First-principles data

Sn2Sb2Te4Se [Cm]; DFT-PBEsol; volume per atom 31.4 Å³ per atom
wurtzite gallium phosphide [P6_3mc], at 1.5 GPa; DFT-PBEsol; volume per atom 19.7 Å³ per atom [experimental value: GaP (F-43m) at ambient pressure: volume = 20.24 Å³/atom (diffraction)]
NbRuSi2 [P4/nmm]; DFT-PBEsol; volume per atom 14.6 Å³ per atom
B3 beryllium sulfide; DFT (LDA); volume per atom 13.8 Å³ per atom
HgTe [F-43m], at 4 GPa; AM05; volume per atom 32.7 Å³ per atom [experimental value: HgTe (F-43m) at ambient pressure: volume = 34.01 Å³/atom (diffraction)]
SrCO3 [R3m]; SevenNet-0 (machine-learned potential); volume per atom 13.4 Å³ per atom [experimental value: SrCO3 (Pnma): volume = 12.95 Å³/atom (diffraction)]
Hf4Au4InGa3 [P-43m], at 1 GPa; DFT-HSE06; volume per atom 20.5 Å³ per atom
TiPtCu [P-6m2]; r2SCAN+SOC; volume per atom 14.4 Å³ per atom
Ag2BaSrSb2 [P-4m2]; DFT-HSE06; volume per atom 33.8 Å³ per atom
K2ZnSe2 [Ibam]; AM05; volume per atom 29.6 Å³ per atom
BaAuZnGe2 [I4mm]; r2SCAN+SOC; volume per atom 22.4 Å³ per atom
Sr3As2 [P-3m1]; WC (remark: doubtful: it relaxed to a cell whose proportions differ from the given one's by over 8%); volume per atom 32.5 Å³ per atom
BeZn2CdSeTe3 [Pm], at 4 GPa; DFT-HSE06; volume per atom 25.4 Å³ per atom
Y6C3Se2S [C2/m], at 3 GPa; DFT-PBEsol; volume per atom 18.6 Å³ per atom
Zr5W [C2/m]; MACE-MPA-0 (machine-learned potential); volume per atom 22.0 Å³ per atom
InGa4PAs4 [R3m]; PET-OMat-S (machine-learned potential); volume per atom 24.4 Å³ per atom